formula  symmetry  theory  strong-absorption onset (α = 10 μm⁻¹) [eV]  R(589 nm) [%]  real part of the complex refractive index at 589 nm  imaginary refractive index (589 nm)  real part of the complex refractive index at 193 nm  imaginary refractive index (193 nm)  experiment
zinc-blende boron monoarsenide  -  r²SCANh  3.952  26.30  3.105  0.000  5.162  3.819  refractive index = 3.04 (at 908 nm, Fabry-Perot interference)
TlLaIn2Cl6  #146  DFT-HSE06  4.661  11.03  1.994  0.000  2.576  0.803  -
NiCdF6  #148  vdW-DF2  1.677  22.80  2.407  0.929  1.238  0.478  -
Li4CaBi2  #12  EV93  1.680  49.53  4.782  2.115  0.790  1.730  -